B2NP (R3m) was studied in PBE, where its directional harmonic mean hole mass ⟨1/mh*⟩⁻¹ equals 0.304 m_e.
Within rev-vdW-DF2, a sheet of WSe2 is found to have an E_vac − E_VBM of 5.22 eV.
PdPbBi (I4mm) was studied in rVV10 (remark: doubtful: it includes the strain energy of another functional's geometry), where its formation enthalpy equals -0.16 eV/atom.
RuMo2Si6 (P-3m1) (at 1.5 GPa) was studied in WC, where its mean density of states in a window of roughly ±0.2 eV centred on EF equals 0.543 states/eV per atom.
Within WC, HfNbCN (R3m) (-1.5% uniaxial strain along [0001]) is found to have a calculated VBM–CBM gap of 0.00 eV.
HfSTe (P3m1) (-1% uniaxial strain along [11-20]) was studied in r²SCAN, where its calculated VBM–CBM gap equals 0.00 eV.
ZrTi3O8 (C222) (+2.4% biaxial strain in the (100) plane) was studied in PBEsol, where its energy relative to the unstrained structure equals 8.285 meV/atom and its average in-plane stress (tensile positive) equals 4.751 GPa.
HfTiGe2 (Pmma) was studied in PET-OMAD-S (machine-learned potential), where its volume equals 17.0 A^3/atom.
Within r²SCAN, Ti3IrSi4 (Pm) is found to have a shortest Si–neighbor distance in the first coordination shell of 2.411 Å and a d_max from Si to its first coordination shell of 2.735 Å.
Within PBEsol, Ba2ZrTiO6 (Fm-3m) (remark: without LO-TO splitting) is found to have a maximum zone-center phonon frequency (no LO-TO splitting) of 771 1/cm.
Within LDA, W4As3Te2I3 (Pm) is found to have a mean density of states in a window of roughly ±0.4 eV centred on EF of 0.466 states/eV per atom.
Within r²SCAN0, β-BiI is found to have a calculated minimum direct band gap of 1.971 eV. In the lab, BiI (C2/m) shows a band gap of 0.14 eV (ARPES on cleaved).
Within PBE, beta-TaNO (P21/c) (-1.2% uniaxial strain along [001]) is found to have a d_max from N to its first coordination shell of 2.168 Å and an average lateral strain of 0.282 %.
Within PBE, SnCSi (P3m1) is found to have a calculated VBM–CBM gap of 0.00 eV.
Within r²SCAN, Ag2FeF4 (P4_122) is found to have a magnetic moment per atom of 0.59 μ_B/atom.
Within PBEsol, Ag3In2Sn (P4/mmm) (+2.25% uniaxial strain along [100]) is found to have a volume of 20.3 A^3/atom.